DFT results

Sr4Bi6O19 (I23) | r2SCAN | cell volume per atom: 15.8 Å3/atom
Y6GaTe3Se2 (C2/m) | r2SCAN+rVV10 | cell volume per atom: 26.8 Å3/atom
LiSc3O4 (Pm-3m) | r2SCAN | cell volume per atom: 10.3 Å3/atom
Ag8Bi7IrF32 (C2/m), no spin | r2SCAN0 | cell volume per atom: 15.0 Å3/atom
Tb2Pt2Pb (P4/mbm) | r2SCAN | cell volume per atom: 22.5 Å3/atom
NiV2Te2O10 (P-1) | r2SCAN+U | cell volume per atom: 11.9 Å3/atom; vs observed: volume 11.92 Å³/atom (293 K, diffraction)
BiMg16In7P8N32 (Cm) | r2SCANh | cell volume per atom: 11.9 Å3/atom
MnCoGa (I4mm) | r2SCAN | cell volume per atom: 12.8 Å3/atom
Ga2AlN3 (Cmc21) | HSE06 | cell volume per atom: 11.0 Å3/atom
Ruddlesden-Popper Sr3Fe2O7 | r2SCAN | cell volume per atom: 12.3 Å3/atom; vs observed: Sr3Fe2O7 (P4/mmm): volume 12.60 Å³/atom (diffraction)
RbLaW2O8 (C2/m) | HSE06 | cell volume per atom: 14.7 Å3/atom; vs observed: volume 14.68 Å³/atom (diffraction)
Si2Te (Cmcm) | r2SCAN | cell volume per atom: 26.7 Å3/atom
In4Se3S2 (C2/m) | r2SCAN+rVV10 | cell volume per atom: 24.4 Å3/atom
Pd6Hg2B (Fm-3m) | r2SCAN | cell volume per atom: 15.3 Å3/atom
CO2 (R-3c) | r2SCAN | cell volume per atom: 14.7 Å3/atom; vs observed: CO2 (Pa-3): volume 14.82 Å³/atom (150 K, diffraction)
Cr2B (Fddd) | r2SCAN | cell volume per atom: 9.4 Å3/atom; vs observed: Cr2B (I4/mcm): volume 9.67 Å³/atom (diffraction)
HoRuSi2 (P21/m) | r2SCAN | cell volume per atom: 17.4 Å3/atom
half-Heusler HfNiSn | r2SCANh | cell volume per atom: 18.6 Å3/atom; vs observed: volume 18.77 Å³/atom (diffraction)
K16SnSi7Se8S16 (Cm) | r2SCAN+rVV10 | cell volume per atom: 28.3 Å3/atom
NiAs-type NiTe (P63/mmc) | r2SCAN+rVV10 | cell volume per atom: 18.0 Å3/atom; vs observed: volume 18.45 Å³/atom (diffraction)
HfMnGe2 (Pbam) | r2SCAN | cell volume per atom: 16.0 Å3/atom
Heusler ScCu2In | r2SCAN | cell volume per atom: 16.1 Å3/atom; vs observed: volume 16.09 Å³/atom (diffraction)
Ti3VO8 (C222) | r2SCAN+U | cell volume per atom: 11.5 Å3/atom
Ca7NiSc16Se32 (C2/m) | HSEsol | cell volume per atom: 24.3 Å3/atom
AuGa15Se40 (P1) | r2SCAN+rVV10 | cell volume per atom: 25.7 Å3/atom
TiSnSe3 (Pnma) | r2SCAN+rVV10 | cell volume per atom: 24.6 Å3/atom
beta-SrNH | r2SCAN | cell volume per atom: 13.9 Å3/atom
Cs2KSb2Br9 (P-3m1) | r2SCAN+rVV10 | cell volume per atom: 36.1 Å3/atom
Hf9W4B (P63/mmc) | r2SCAN | cell volume per atom: 19.2 Å3/atom
LaNi8P2 (C2/m) | r2SCAN | cell volume per atom: 12.5 Å3/atom
LuAgSb2 (P4/nmm) | r2SCAN | cell volume per atom: 23.9 Å3/atom
La15Cu16InO48 (R3) | r2SCAN+U | cell volume per atom: 11.5 Å3/atom